Computed values

According to DFT (r2SCAN), BaSr₂Ga (Cmcm, orthorhombic) has a plasma frequency of 0.94 eV, a √⟨v_F²⟩ of 2.47 ×10⁵ m/s, an electrical resistivity times electron MFP of 165 ×10⁻¹⁶ Ω m², an ωp,min of 0.92 eV, a maximum plasma frequency of 0.96 eV and a ρ0λ along the best axis of 162 ×10⁻¹⁶ Ω m².
According to r2SCAN shifted to the HSE06 gap, BaCd2(PO4)2 (R-3) has a photon energy hν at the 1 per micron onset of direct absorption of 5.42 eV, a calculated blueshift of the absorption onset from the bandgap of 0.94 eV, a photon energy hν at the 10 per micron onset of direct absorption of 6.23 eV, an absorption coefficient at 589 nm from direct transitions of 0.00 per μm and an ideal solar cell efficiency for a 0.5 μm thick absorber with direct absorption only of 0.0 %.
At the r2SCAN+rVV10 shifted to the HSE06 gap level, Al2SeS2 (C2/m) shows a n(589 nm) at 23° from the a axis of 2.41, a nb(589 nm) of 2.48 and a refractive index at 20° from [001] at a wavelength of 589 nm of 2.53.
At the DFT (r2SCAN) level, BaRhIrCu (R3m, rhombohedral) shows an ε1 at 633 nm of 5.8 and an Im(ε) at 633 nm of 16.
According to DFT (r2SCAN), BaCa2O3 (P-3m1) has a bulk modulus B0 of 98 GPa.
According to DFT (r2SCAN), LuPdGa (Pnma, orthorhombic) has an interband imaginary permittivity ε″ at 3 eV of 9.2 and an interband imaginary permittivity ε″ at 5 eV of 7.6.
At the r2SCAN+rVV10 level, NaTl₂CaCl₅ (Cmc2₁, orthorhombic) shows a mean Bader basin volume V_Bader of Na of 9.5 Å^3, a mean Bader basin volume V_Bader of Tl of 30.9 Å^3, a mean Bader basin volume V_Bader of Ca of 13.3 Å^3 and a mean Bader basin volume V_Bader of Cl of 33.0 Å^3.
According to DFT (r2SCAN), Ca₇Sn₃O₂ (Cmmm, orthorhombic) has a plasma frequency of 1.89 eV, a √⟨v_F²⟩ of 3.01 ×10⁵ m/s, an electrical resistivity times electron MFP of 45.2 ×10⁻¹⁶ Ω m², an ωp,min of 1.25 eV, a maximum plasma frequency of 2.55 eV and a ρ0λ along the best axis of 22.9 ×10⁻¹⁶ Ω m².
According to DFT (r2SCAN), YScMgZn (P4mm, tetragonal) has a formation energy per atom of -0.23 eV per atom.
At the hybrid DFT (HSE06) level, Ac₂AsH₃ (C2/m, monoclinic) shows a calculated band-gap energy of 1.77 eV.
At the DFT (r2SCAN) level, BaPt₂P₂ (P4/nmm, tetragonal) shows a nearest-neighbour Pt–P distance of 2.38 angstrom and a nearest-neighbour Ba–P distance of 3.38 angstrom.
According to DFT (r2SCAN), CsPaO₃ (Pm3̄m, cubic) has a principal component of the electric field gradient at the cesium site of 0.00 ×10²¹ V/m², a principal component of the electric field gradient at the protactinium site of 0.00 ×10²¹ V/m², a principal component of the electric field gradient at the oxygen site of 1.14 ×10²¹ V/m², an asymmetry parameter η of the O EFG tensor of 0.00, an O quadrupolar coupling constant CQ (absolute value) of 0.705 MHz and a frequency of the uppermost O NQR line of 0.211 MHz.
At the DFT (r2SCAN) level, Rh₂PdZn₄ (I4/mmm, tetragonal) shows a principal component of the electric field gradient at the rhodium site of -4.74 ×10²¹ V/m², an asymmetry parameter η of the Rh EFG tensor of 0.67, a principal component of the electric field gradient at the palladium site of 7.55 ×10²¹ V/m², an asymmetry parameter η of the Pd EFG tensor of 0.00, a Pd quadrupolar coupling constant CQ (absolute value) of 120 MHz and a frequency of the uppermost Pd NQR line of 36.1 MHz.
At the DFT (r2SCAN) level, Ca2Rh5InP2 (P4/mbm) shows a formation energy per atom of -0.88 eV per atom.
At the DFT (r2SCAN) level, Zr₂IrPt₃Si₄ (P4̄m2, tetragonal) shows a plasma frequency of 2.53 eV, a √⟨v_F²⟩ of 4.89 ×10⁵ m/s, an electrical resistivity times electron MFP of 39.1 ×10⁻¹⁶ Ω m², an ωp,min of 1.89 eV, a maximum plasma frequency of 2.79 eV and a ρ0λ along the best axis of 31.6 ×10⁻¹⁶ Ω m².
According to DFT (r2SCAN), Na₂CdZn₂O₄ (C2/m, monoclinic) has a number of electrons in occupied 4d states per Cd atom of 9.9, a centre of gravity of the occupied Cd 4d states with respect to the top of the valence band of -6.82 eV, a number of electrons in occupied 3d states per Zn atom of 9.9, a centre of gravity of the occupied Zn 3d states with respect to the top of the valence band of -5.08 eV, a number of electrons in occupied 2p states per O atom of 5.3 and a centre of gravity of the occupied O 2p states with respect to the top of the valence band of -2.14 eV.
According to DFT (r2SCAN), ScGaAl (P63/mmc) has a L* value of 76, a CIELAB a* (+ red, − green) of 6, a color parameter b* of -2 and a colour coordinate C* (CIELAB) of 6.
According to DFT (r2SCAN), scheelite-type CaZnF₄ has a Zn quadrupolar coupling constant CQ (absolute value) of 9.05 MHz, a frequency of the uppermost Zn NQR line of 2.72 MHz, a principal component of the electric field gradient at the fluorine site of 6.54 ×10²¹ V/m² and an asymmetry parameter η of the F EFG tensor of 0.23.
At the r2SCAN+rVV10 shifted to the HSE06 gap level, Ba2CaSb2 (Ibam) shows a calculated blueshift of the absorption onset from the bandgap of 0.08 eV, a photon energy hν at the 10 per micron onset of direct absorption of 2.21 eV, an absorption coefficient at 589 nm from direct transitions of 8.0 per μm and an ideal solar cell efficiency for a 0.5 μm thick absorber with direct absorption only of 29.7 %.
At the r2SCAN+U level, yttrium chromite (R3̄c, rhombohedral) shows a largest magnetic moment from the spin density integrated over an atomic sphere of 2.36 Bohr magnetons, a mean spin-splitting energy over the uppermost 1 eV of the occupied bands of 0.032 eV, a mean spin-splitting energy over the first 1 eV of the unoccupied bands of 0.017 eV and an energy of the lowest competing magnetic order relative to the lowest altermagnetic order of 13 meV per magnetic atom. Measurements on YCrO3 (Pnma) find an ordered moment of 2.45 μB (for Cr, at 12 K, by neutron diffraction, on a powder).
According to DFT (r2SCAN), In₄Ge (C2/m, monoclinic) has a number of electrons in occupied 5s states per In atom of 1.3, an In 5s-band center vs. EF (occupied states) of -4.70 eV, a number of electrons in occupied 5p states per In atom of 1.7, an In 5p-band center vs. EF (occupied states) of -3.66 eV, a number of electrons in occupied 4s states per Ge atom of 1.7 and a Ge 4s-band center vs. EF (occupied states) of -7.46 eV.
According to DFT (r2SCAN), La2Rh4AuSn3 (P-4m2) has a volume-normalized absorption cross section of a small nanosphere in water (400–700 nm) of 19 μm²/μm³ and a volume-normalized absorption cross section of a small nanosphere in water (700–1350 nm) of 6.1 μm²/μm³.
At the r2SCAN+rVV10 level, C₄H₁₀N₄O₂ (P1̄, triclinic) shows a mean Bader basin volume V_Bader of C of 5.9 Å^3, a mean Bader basin volume V_Bader of H of 4.2 Å^3, a mean Bader basin volume V_Bader of O of 17.1 Å^3 and a mean Bader basin volume V_Bader of N of 15.2 Å^3.
At the r2SCAN with spin–orbit coupling level, CsRb₂Bi₂Cl₉ (P3̄m1, trigonal) shows a r²SCAN bandgap including SOC of 2.27 eV.
At the DFT (r2SCAN) level, the 119Sn Mössbauer spectrum of ZrNb2Sn (Cmcm) shows an isomer shift (IS) at the Sn site relative to CaSnO₃ or SnO₂ of 1.68 mm/s, a Sn Mössbauer ΔEQ of 0.25 mm/s, a principal component of the electric field gradient at the tin site of -2.67 ×10²¹ V/m² and an asymmetry parameter η of the Sn EFG tensor of 0.85.
According to r2SCAN+U+rVV10, KCo₂ScCl₈ (C2/m, monoclinic) has a hull distance of 77 meV per atom and a density of 2.57 g/cc.
At the r2SCAN+rVV10 level, Ni₂MnTe₃ (P2₁/m, monoclinic) (remark: metallic, and in good metals electrons carry most of the heat) shows a bulk modulus divided by modulus of rigidity of 1.88, a compressional wave velocity of 2.77 km/s, a shear wave velocity of 1.55 km/s, an average elastic wave velocity vm of 1.72 km/s, a Debye temperature (ΘD) of 183 K and a lower limit of lattice thermal conductivity of 0.42 W/m-K.
According to DFT (r2SCAN), Sr₂Pt₄ZnSn₃ (P4̄m2, tetragonal) has a cell volume per atom of 22.5 Å³/atom.
At the DFT (r2SCAN) level, ScNiSi2 (Cmcm) shows a 3d-projected local density of states at the Fermi level per eV per scandium atom of 0.62, a 3d-projected local density of states at the Fermi level per eV per nickel atom of 0.30 and a 3p-projected local density of states at the Fermi level per eV per silicon atom of 0.18.
At the DFT (r2SCAN) level, La₈RhIr₅ (I4̄, tetragonal) shows a modulus of rigidity (G) of 18.9 GPa, a Young's modulus of elasticity of 52.1 GPa, a Poisson's ratio of 0.38, a density of 9.94 g/cc, a modulus of hydrostatic compression of 70.2 GPa and a universal anisotropy index A^U of 0.71.
According to DFT (r2SCAN), YCu₂Zn₂ (P4/nmm, tetragonal) has a formation energy per atom of -0.26 eV per atom.
At the r2SCAN+rVV10 level, galena (lead(II) sulfide) shows a bulk modulus B0 of 61 GPa. Experimentally, it has a bulk modulus of 62 GPa (cubic, 293 K, polycrystal average from single-crystal data).